Calculated properties

[LDA] ordered Cd0.5Zn0.5Se (Pmn21, orthorhombic), neutral Cd monovacancy (V_Cd), 32-site supercell, all Δμ = 0 relative to the elemental phases (remark: doubtful: it includes the strain energy of another functional's geometry): E_f = 3.37 eV
[r²SCAN] Cs2LiIrBr6 (P-3m1), (11-20) surface, 14.9 Å film: specific surface energy = 0.18 J m-2
[r²SCAN] RbCdGeAs2 (P-1, triclinic): average volume per atom = 28.1 Å^3/atom [expt.: volume = 27.30 Å³/atom (173 K, diffraction)]
[vdW-DF3-opt1] scandium cobalt phosphide ScCoP (Pnma, orthorhombic): electronic density of states near the Fermi level (within about 0.4 eV) = 0.696 states/eV per atom
[GGA-PBEsol] Hf8C2N3 (C2/m, monoclinic), neutral Hf monovacancy (V_Hf) (next to 2 C and 2 N), simulation box of 26 atoms: electronic density of states near the Fermi level (within about 0.4 eV) = 0.481 states/eV per atom
[r2SCAN+D3(BJ)] MgBeZnTe3 (P3m1) (remark: doubtful: it includes the strain energy of another functional's geometry): E_f = -0.61 eV per atom
[rev-vdW-DF2] tantalum niobium vanadium carbide TaNb2VC2 (P3m1, trigonal), (11-20) facet, 4.6 Å thick (remark: doubtful: it includes the strain energy of another functional's geometry): specific surface energy = 3.33 J m-2
[LDA] lithium niobium oxide LiNbO2 (R3m, rhombohedral), Ti on the Nb site (Ti_Nb), sublattice concentration 1/13: computed width of the largest electronic gap close to EF = 1.573 eV, computed energy gap between occupied and unoccupied states = 0.000 eV
[PET-MAD-S 1.6 (machine-learned potential)] alpha-RuP4 (P21/c, monoclinic), (010) facet, 9.3 Å thick: specific surface energy = 1.85 J m-2
[r²SCAN] yttrium ruthenium phosphide YRuP (P-62m, hexagonal), neutral P monovacancy (V_P) (next to 3 Ru and 6 Y), simulation box of 27 atoms: average outward displacement of the defect's nearest neighbors = 0.008 Å, maximum host-atom displacement Δr_max = 0.181 Å
[HSE06] indium gallium antimonide In6GaSb7 (P1, triclinic): computed width of the largest electronic gap close to EF = 0.281 eV, computed energy gap between occupied and unoccupied states = 0.281 eV
[r²SCAN] barium tin phosphide Ba4SnP (P4/mmm, tetragonal), (101) facet, 18.2 Å thick: computed band gap = 0.00 eV
[LDA] orthorhombic CaVO3 (Pnma, orthorhombic), (100) facet, 10.6 Å thick (remark: doubtful): work function Φ = 3.88 eV
[r2SCAN+D3(BJ)] RbZn2BO3Cl2 (R32), Cd substituting for Zn, 12.5% Cd: computed width of the largest electronic gap close to EF = 4.129 eV, computed energy gap between occupied and unoccupied states = 4.129 eV [expt.: undoped RbZn2BO3Cl2 (R32): optical gap = 6.25 eV (UV absorption edge)]
[MACE-MPA-0 (machine-learned potential)] ordered Hf1.5Ti0.5CrIr (I4mm, tetragonal): E_f = -0.45 eV per atom
[r2SCAN+SOC] Hf-Cu-Zn compound HfCu4Zn4 (I4/mmm, tetragonal), Ga on the Zn site (Ga_Zn), sublattice concentration 1/12 (remark: doubtful: it includes the strain energy of another functional's geometry): substitution energy E_sub = -0.09 eV